Computed values

With DFT-PBE, we obtain for orthorhombic Ti3Rh5 (space group Pbam, No. 55) a volume of 14.6 Å³/atom. Experimentally, Ti3Rh5 (Pbam) has a volume of 14.24 Å³/atom (diffraction).
With DFT-PBE, we obtain for monoclinic Nb3W3C5 (space group Cm, No. 8) (+2.4% uniaxial strain along [100]) a volume of 11.9 Å³/atom.